Experimentally, Zr2N2S (P-3m1) has a = 3.605, c = 6.421 Å (powder, diffraction). According to r²SCAN, Zr2N2S (space group P-3m1) has a cell parameter a of 3.619 Å and a cell parameter along the c axis of 6.438 Å. At the r²SCAN level, a neutral Zn(Mg) center (site 1 of 2) in Mg4LaZn8 (space group C2/m) (supercell size: 26 atoms) shows a density of states within about 0.4 eV of the Fermi energy of 0.276 states/eV per atom. According to r²SCAN+rVV10, the (101) surface of NiAu4Cu5 (space group P4/mmm) (11.0 Å film) has a work function of 4.89 eV. At the SevenNet-l3i5 (machine-learned potential) level, V8Cr (space group I4/mmm) (remark: without LO-TO splitting) shows a top zone-centre optical mode of 225 1/cm. According to HSE, the (010) surface of BaSr4O5 (space group C2/m) (5.5 Å film) has a surface energy per unit area of 1.28 J/m^2. As measured, Y3Pd (Pnma) has a band gap of 0 eV (metallic, no gap). According to mBEEF, Y3Pd (space group Pnma) has a calculated electronic band gap of 0.00 eV. According to r²SCAN, the (101) surface of LaY4Ag (space group P4/mmm) (10.4 Å film) has a mean NN distance of 3.236 Å, a film thickness t from the outermost nuclear positions of 8.920 Å and a closest atom–atom distance of 3.006 Å. At the GGA-PBEsol level, the (001) CaCo4In6 surface (space group I-42m) (9.5 Å thick layer) shows a work function of 4.29 eV. At the r²SCAN+SOC level, the (110) surface of BaSr4Ca8 (space group C2/m) (10.3 Å film) shows a density of states within about 0.2 eV of the Fermi energy of 1.318 states/eV per atom. At the GGA-PBEsol level, Ba2H2Br3Cl (space group Pm) (remark: doubtful) shows a m_e* of 0.53 mₑ. According to HSE, the (110) surface of MgNbPt2 (space group P4/mmm) (10.1 Å film) has a work function of 4.40 eV. At the HSE level, K2VBr6 (space group Fm-3m) shows a max. atomic spin moment m_s of 1.107 Bohr magnetons. According to GGA-PBEsol, a neutral He interstitial in KAgHfF6 (space group P312) (27-atom cell) has a calculated widest band gap in the vicinity of the Fermi level of 3.285 eV and a calculated HOMO-LUMO gap of 3.285 eV. According to GGA-PBEsol, the (11-20) RbNbCl6 surface (space group R-3) (14.1 Å thick layer) has a CBM depth below vacuum of 5.30 eV. According to GGA-PBEsol, a Te(Sb) center (8-fold site) in NaInSb (space group P1) (1 out of 12) (remark: doubtful) has a substitutional energy of -0.42 eV. At the GGA-PBEsol level, a Hf(Y) center in YZr11 (space group P6/mmm) (1 out of 4) shows a cell parameter a of 10.04 Å, a cell parameter along the c axis of 3.127 Å, a mean distance between the dopant and its 14 nearest neighbours of 3.325 Å and a volume change per atom of -0.875 %. At the HSE06+D3 level, ordered Hf0.5Zr0.5Se2I2 (space group P1) (remark: doubtful: two programs disagree under rev-vdW-DF2) shows a cell parameter along the c axis of 7.973 Å. At the r²SCAN level, the (100) ScMnPt2 surface (space group I4/mmm) (4.1 Å thick layer) shows a calculated electronic band gap of 0.00 eV. At the PBEsol+SOC level, TiVRuSn (space group F-43m) shows a calculated electronic band gap of 0.00 eV. At the GGA-PBEsol level, a Pd(Ni) center (site 2 of 2) in RuNi4Si10 (space group C2/m) (1 out of 12) shows a substitutional energy of 0.55 eV. At the HSE06@PBE level, the (010) SrSO3 surface (space group P21/m) (7.9 Å thick layer) shows a calculated lowest direct bandgap of 5.661 eV. According to SOGGA, a Sn(Si) center in Ba2Pt5Si (space group I4mm) (1 out of 4) has a density of states within about 0.4 eV of the Fermi energy of 0.378 states/eV per atom. At the r²SCAN level, the (010) surface of Au2Cu (space group Pnma) (8.0 Å film) (remark: doubtful: it includes the strain energy of another functional's geometry) shows a surface energy per unit area of 1.16 J/m^2. At the SCAN+rVV10 level, a neutral Va(H) center in Ca2AsH (space group Cmcm) (supercell size: 32 atoms) shows a calculated widest band gap in the vicinity of the Fermi level of 0.533 eV and a calculated HOMO-LUMO gap of 0.533 eV. Experimentally, In3Se4 (phase not stated) has an optical gap of 0.55 eV (approximate, self-doped n-type). At the HSE03 level, In3Se4 (space group C2/m) shows a calculated electronic band gap of 0.00 eV. According to PET-OMat-S (machine-learned potential), Ni2Al5 (space group C2/c) has a lowest ω_opt(Γ) (< 0 if imaginary) of 100.2 1/cm. At the GGA-PBEsol level, a Fe(W) center in hP12-WB2 (space group P63/mmc) (1 out of 16) shows a density of states within about 0.4 eV of the Fermi energy of 0.293 states/eV per atom, a spin polarization P close to the Fermi level of -1.06 %, a total magnetic moment per cell of 1.35 Bohr magnetons and a max. atomic spin moment m_s of 1.205 Bohr magnetons. At the SevenNet-0 (machine-learned potential) level, TiV3Pd8 (space group C2/m) shows an E_form of -0.38 eV/atom. At the HSE12s level, a slab model of the (001) surface of CdHfF6 (approximately 8 Å thick, with H on the outermost F sites) shows a calculated lowest direct bandgap of 4.358 eV. According to rVV10, the (0001) surface of U2N3 (space group P-3m1) (11.3 Å film) has a surface energy per unit area of 1.43 J/m^2. According to r²SCAN, a neutral Va(F) center (next to 1 Al and 1 Mg) in Na2MgAlF7 (space group Imma) (44-atom supercell, referenced to the pure elements) has a formation energy E_f of 7.05 eV. In experiments on RbIO3 (R3m), the optical gap is 4.0 eV (at an unstated temperature). According to DD-r²SCANH, RbIO3 (space group Pmn21) has a calculated widest band gap in the vicinity of the Fermi level of 5.567 eV and a calculated HOMO-LUMO gap of 5.567 eV.